Benchmark for BaSi2 (Pnma)

Volume
- calculated, GGA-PBEsol: 28.04 Å³/atom
- calculated, PET-MAD-S 1.6 (machine-learned potential): 29.38 Å³/atom
- expt.: 29.03 Å³/atom (diffraction)

Band gap
- calculated, HSE06@PBE: 1.16 eV
- calculated, DFT-LDA: 0.62 eV
- calculated, r²SCAN: 0.87 eV
- calculated, GGA-PBEsol: 0.63 eV
- calculated, optB88-vdW: 0.69 eV
- expt.: 1.24 eV (diffuse reflectance)
- expt.: 1.3 eV (orthorhombic BaSi2 type, 300 K, indirect)

Density
- calculated, GGA-PBEsol: 3.82 g/cm³
- expt.: 3.68 g/cm³ (orthorhombic BaSi2 type)
- expt.: 3.54 g/cm³ (orthorhombic BaSi2 type)